Simulation summary

Within r2SCAN+D3(BJ), zirconium trisulfide (ZrS$_{3}$) in P2$_{1}$/m (+0.75% uniaxial deformation along [100]) is found to have a lowest optical phonon at the zone centre (negative if imaginary) of 83.07 cm⁻¹.
Within r²SCAN, Ag$_{2}$Ge$_{2}$ScY in P3m1 is found to have a formation energy of -0.6 eV per atom.
ordered ZnS$_{0.25}$Se$_{0.75}$ in P3m1 (P = 3 GPa) was studied in DD-RSH-CAM, where its calculated smallest direct gap equals 3.245 eV.
Within rev-vdW-DF2, Ga$_{2}$Ti$_{5}$W in I4/mmm (remark: doubtful: the average over energy may be far from the value at the Fermi level itself, and can even change the other way) is found to have a density of states within about 0.2 eV of the Fermi level of 1.184 states/eV per atom.
Within HSE06, RhTa$_{2}$ in I4/mcm (at the lattice parameters of Ta$_{2}$Co) is found to have a calculated band gap of 0.0 eV.
Within r²SCAN, tetragonal AsCu$_{3}$S$_{4}$ is found to have a lattice constant a of 5.258 Å, a lattice constant c of 10.48 Å, a density of 4.512 g/cm³, a mean distance to the nearest neighbour of 2.268 Å, a shortest distance from Cu to its first shell of neighbours of 2.270 Å and a longest distance from Cu to its first shell of neighbours of 2.298 Å. Experimentally, it has a = 5.289, c = 10.44 Å (luzonite) and a density of 4.4 g/cm³ (luzonite).
Within r²SCAN, Ag$_{4}$CuPd in C2/m is found to have a volume of 16 Å³ per atom.
Within OFR2, Mo$_{3}$Nb$_{5}$ in P4/mmm (under biaxial strain of -2% in the (100) plane) is found to have a density of states within about 0.2 eV of the Fermi level of 0.766 states/eV per atom.
Within LDA, K$_{2}$NaO$_{4}$Sb in I$\bar{4}$ is found to have a formation energy of -1.9 eV per atom.
Within r2SCAN+D3(BJ), NbSe2Br2 in P-1 is found to have a volume of 26 Å³ per atom. Measurements on it find a volume of 26.08 Å³/atom (293 K, diffraction).
Within HSE06, Fe$_{5}$O$_{3}$Zr in P31m (at the lattice parameters of ZrTi$_{5}$O$_{3}$) is found to have a density of states within about 0.2 eV of the Fermi level of 0.228 states/eV per atom, a spin polarisation near the Fermi level of -66.20 % and a largest spin moment on one atom of 3.504 μB.
BaIInO$_{6}$ in P312 was studied in PBEsol (remark: doubtful), where its hole mass (harmonic mean over directions) equals 5.424 m_e.
In3SbTe2 in P-3m1 was studied in HSE06 (remark: doubtful: it includes the strain energy of another functional's geometry), where its formation energy equals -0.3 eV per atom.
Within r2SCAN+D3(BJ), TaNb5Si4 in P4/m is found to have a volume of 16 Å³ per atom.
Nb$_{2}$Ni$_{3}$ in Immm (at the lattice parameters of Nb$_{2}$Pt$_{3}$) was studied in r²SCAN, where its density of states within about 0.2 eV of the Fermi level equals 0.913 states/eV per atom.
Within r²SCAN, fcc iridium in Fm$\bar{3}$m (-0.8% uniaxial deformation along [110]) is found to have a density of states within about 0.2 eV of the Fermi level of 0.872 states/eV per atom, a mean Fermi velocity of 8.195 10⁵ m/s, a Drude plasma energy (mean over directions) of 10.87 eV, a resistivity times mean free path, ρλ (mean over directions) of 3.706 10⁻¹⁶ Ω m², an energy relative to the unstrained cell of 1.766 meV/atom and a uniaxial stress, positive in tension of -5.117 GPa. In experiments on Ir (Fm-3m), the product of resistivity and mean free path is 3.8 10⁻¹⁶ Ω m² (film, 295 K, by Fuchs' model, Fuchs-Sondheimer fit of resistivity against thickness).